| compound | symmetry | system | observed | theory | volume per atom [Å³/atom] |
|---|---|---|---|---|---|
| Mo2In2C | P63/mmc | +1% (0001) biaxial strain | - | GGA-PBEsol | 17 |
| Hf6VSb2 | P-62m | at a pressure of 6 GPa | - | r2SCAN meta-GGA | 20 |
| SrCuSeF | P4/nmm | +0.75% (001) biaxial strain | unstrained SrCuSeF (P4/nmm): volume 18.25 Å³/atom (diffraction) | CHGNet 0.3.0 (machine-learned potential) | 19 |
| Mg6GeO8 | Fm-3m | - | - | GGA-PBEsol | 10 |